{"formula": "BaSi", "sg": "Cmcm", "xc": "DFT (PBEsol)", "volume [Å³ per atom]": 30.0, "measured": "volume 30.97 Å³/atom (diffraction)"}